Calculated properties

Task: estimate the WC result for In2GaAlO6 [P-6m2].
Answer: orientationally averaged effective hole mass (harmonic average) 1.782 mₑ

Task: estimate the DFT (PBEsol) result for an isolated sheet of ScInSe2Te.
Answer: average nearest-neighbor distance 2.737 angstrom, thickness excluding van der Waals radii 6.407 angstrom, cell parameter a 3.984 angstrom and mean distance d_avg of the 6 nearest atoms from the In site 2.874 angstrom

Task: estimate the DFT (PBEsol) result for KBiHf2O6 [Amm2] (at a pressure of 8 GPa).
Answer: cell parameter a 8.119 angstrom, unit-cell edge length b 5.670 angstrom, unit-cell edge length c 5.764 angstrom, crystal density 8.775 g/cm3 and average nearest-neighbor distance 2.105 angstrom

Experiment gives unstrained ZnS (zincblende, F-43m) a band gap of 3.54 eV (300 K, direct).
Q: What does HSE06@PBE give for ZnS [P3m1] (+6.75% [1-100]/[11-20] shear strain)?
A: The computed electronic band gap is 3.0 eV.

Q: What does DFT (r2SCAN) give for an isolated sheet of MoVS4?
A: The E_vac − EF is 5.5 eV.

Task: estimate the DFT-LDA result for K2SiF6 [Fm-3m] ((111) biaxial strain, ε = -1%).
Answer: static relative permittivity 5

Task: estimate the PET-OMat-S (machine-learned potential) result for PbSnSeTe [R3m] ((0001) biaxial strain, ε = -3.6%) (remark: without LO-TO splitting).
Answer: maximum zone-center phonon frequency (no LO-TO splitting) 137 1/cm

Task: estimate the DFT (PBEsol) result for Cu2Mn3VO8 [R-3m].
Answer: magnetization M 0.7 μB per atom

Q: What does DFT (PBE) give for ordered Ge0.125Si0.875C [P3m1] (uniaxially strained by -2.25% along [0001], zero transverse strain)?
A: The average nearest-neighbor distance is 1.876 angstrom, the minimum first-shell distance around Si is 1.865 angstrom and the distance from silicon to the furthest atom in its first coordination sphere is 1.896 angstrom.

Q: What does DFT (PBE) give for Ba3Co4Ge16 [I4/mmm]?
A: The atomic volume is 20 Å³ per atom.

Q: What does DFT (PBEsol) give for Na3V6N11 [P4bm]?
A: The atomic volume is 14 Å³ per atom.

Q: What does GLLB-SC give for SnGeSeTe [Pmn2_1] (ε_[100] = +0.75%, uniaxial) (remark: doubtful)?
A: The effective mass of electrons is 0.24 mₑ.

Q: What does HSE06@PBE give for alpha-cristobalite-like CO2 (ε_[001] = +1.5%, uniaxial)?
A: The computed electronic band gap is 9.0 eV.

Q: What does SevenNet-l3i5 (machine-learned potential) give for TlAl2 [P-3m1] (remark: doubtful: it relaxed to a cell whose proportions differ from the given one's by over 8%)?
A: The atomic volume is 22 Å³ per atom.

Task: estimate the GFN1-xTB (tight binding) result for Ga6PAs5 [P3m1].
Answer: atomic volume 24 Å³ per atom

Measurements on MoSSe (P3m1) find an optical gap of 1.78 eV (film, 1 layer, 0 K, photoluminescence of the neutral exciton).
Q: What does GW (G₀W₀@LDA) give for MoSSe [P-3m1] (ε_[0001] = +4.5%, uniaxial) (remark: doubtful)?
A: The computed electronic band gap is 1.4 eV.

Q: What does PET-OMat-S (machine-learned potential) give for PbSnS2 [P4/mmm]?
A: The elastic stiffness constant C44 is 15.04 GPa, the Poisson's ratio (Voigt–Reuss–Hill average) is 0.296, the polycrystalline P-wave velocity is 3.820 km/s, the vt (polycrystal) is 2.055 km/s and the Debye temperature derived from elastic moduli is 230.4 K.

Task: estimate the PBE+D3 result for Mg2SiO4 [P-3m1] (remark: doubtful: it includes the strain energy of another functional's geometry).
Answer: ΔE (vs. Pnma phase) 62.19 meV/atom

Q: What does HSE06@PBE give for PbSnO2 [P4/nmm] (+1.6% biaxial strain in (001), no Poisson relaxation)?
A: The computed minimum direct energy gap is 2.515 eV.

Q: What does SevenNet-l3i5+D3(BJ) (machine-learned potential) give for GaAl6N7 [R3m] (-0.5% biaxial strain in the (0001) plane)?
A: The atomic volume is 11 Å³ per atom.

Task: estimate the SevenNet-0 (machine-learned potential) result for PtAgCuAl [F-43m] (remark: without LO-TO splitting).
Answer: maximum zone-center phonon frequency (no LO-TO splitting) 209 1/cm

Q: What does DFT (PBE) give for Pd2InSb [P2_1] (at a pressure of 4 GPa)?
A: The atomic volume is 19 Å³ per atom.

Task: estimate the DFT (PBEsol) result for BeTeO4 [I-4] (+3.6% shear strain between [100] and [001]) (remark: without LO-TO splitting).
Answer: maximum zone-center phonon frequency (no LO-TO splitting) 811 1/cm

Task: estimate the DFT (PBE) result for Hg-1223 (HgBa2Ca2Cu3O8) ((001) biaxial strain, ε = -0.5%).
Answer: lattice strain perpendicular to the (001) planes 0.248 %